DFT results

caesium manganese bromide (P6_3/mmc, no. 194)
functional: DFT (LDA)
volume: 28.6 A^3/atom
lab value: volume = 32.76 Å³/atom (diffraction)

CdI2-type manganous iodide
functional: DFT-PBE
E_form: -0.43 eV atom⁻¹
lab value: formation enthalpy = -59.3 kcal/mol (298 K)

thorium oxide sulfide (P4/nmm, no. 129)
functional: r²SCAN+rVV10
E_form: -3.41 eV atom⁻¹

molybdenum boron carbide (Cmcm, no. 63)
functional: DFT (r2SCAN)
unit-cell edge length a: 3.096 Å
unit cell dimension b: 17.412 Å
c-axis lattice parameter: 3.067 Å

RbPSe6 (Pca2_1, no. 29)
functional: DFT (r2SCAN)
atomisation energy per atom: 2.84 eV atom⁻¹

RhSn2 (I4/mcm, no. 140)
functional: B3LYP
E_form: -0.29 eV atom⁻¹

tetragonal strontium molybdate(VI), structure relaxed at the r²SCAN level
functional: hybrid DFT (HSE06)
computed smallest direct band-gap energy Eg,dir: 5.25 eV

Pd2Ga (Pnma, no. 62), structure relaxed at the r²SCAN level
functional: RPA
atomisation energy per atom: 3.98 eV atom⁻¹

chalcopyrite-type zinc germanium diphosphide
functional: B3LYP
remark: without LO-TO splitting
top zone-centre optical mode: 380 cm⁻¹
lab value: highest zone-centre phonon = 399 cm⁻¹ (optical phonon spectroscopy)

rock-salt hafnium(IV) carbide
functional: r²SCANh
E_form: -1.10 eV atom⁻¹
lab value: formation enthalpy = -209.6 kJ/mol, or -1.086 eV/atom

rubidium hexafluorozirconate (P-3m1, no. 164)
functional: r²SCANh
computed band-gap energy: 8.78 eV

BaSnS2 (P2_1/c, no. 14), cell and ions relaxed in r2SCAN+rVV10
functional: G0W0@HSE06
computed band-gap energy: 2.92 eV
lab value: band gap = 2.4 eV (monoclinic)

thallium selenide iodide (P4/mnc, no. 128)
functional: HSEsol
E_form: -0.60 eV atom⁻¹
lab value: formation enthalpy = -609.7 kJ/mol, or -0.5745 eV/atom (298 K, EMF)

α-pentatantalum trisilicide (I4/mcm, no. 140)
functional: r²SCAN-L
unit-cell edge length a: 6.535 Å
c-axis lattice parameter: 11.896 Å
lab value: a = 9.82 Å (T1, tetragonal)

high-temperature Ru2Ge3
functional: r²SCAN+rVV10
E_form: -0.34 eV atom⁻¹

AlB2-type zirconium boride
functional: vdW-DF2
shear modulus (isotropic average): 201 GPa
isotropic Young's modulus: 461 GPa
polycrystalline Poisson's ratio ν: 0.146
elastic constant C11: 506 GPa
elastic constant C12: 62.2 GPa
elastic constant C13: 112 GPa
lab value: shear modulus = 220 GPa (ceramic), Young's modulus = 503 GPa (297 K), Poisson's ratio = 0.15 (hexagonal), C11 = 568 GPa (hexagonal), C12 = 56.9 GPa (single crystal, 300 K), C13 = 120.5 GPa (single crystal, 300 K)